formula	symmetry	system	theory	remark	result	expt.
PtCo3Al4	Im-3m	-	HISS	doubtful	volume 12.7 Å³ per atom	-
AsO$_2$	Pmna, No. 53	at 4.5 GPa	vdW-DF-C09	-	volume 12.8 Å³ per atom	AsO2 (Pnma) at ambient pressure: volume = 13.63 Å³/atom (diffraction)
Zr$_2$Ta$_2$C$_3$ (zirconium tantalum carbide)	C2/m, No. 12	-	r2SCAN+rVV10	-	volume 13.4 Å³ per atom	-
La$_6$HfNbBi$_{10}$ intermetallic	P$\bar{3}$1m, No. 162	-	r²SCAN	-	energy of formation -0.90 eV per atom	-